First-principles data

Li₄LuAs₂ [R3̄m]; r²SCAN+rVV10; calculated band gap 0.0 eV
YMn₄Cu₄Al₄ [I4/mmm]; r2SCAN; volume per atom 15 Å3/atom
GaSbO4 [I41md]; HSEsol; net magnetization 0.0 μB per atom
Li₇N₂Cl [P3̄m1]; r²SCANh; calculated band gap 2.6 eV
Hf₂MnFe [P4/mmm]; r2SCAN; volume per atom 16 Å3/atom
Mo₄Ni₃Ga₂ [I4/mmm]; PBE; crystal density 9.22 g/cm³; formation energy with respect to competing phases 151 meV/atom; cohesive energy Ec 5.03 eV/atom; electronic DOS g(EF) 1.21 per eV per atom
ZrCuGe [Pnma]; PBE; ΔEf -0.6 eV/atom
La₂NiO₄ [Cmce]; r2SCAN; volume per atom 14 Å3/atom [measured: volume 13.39 Å³/atom (diffraction)]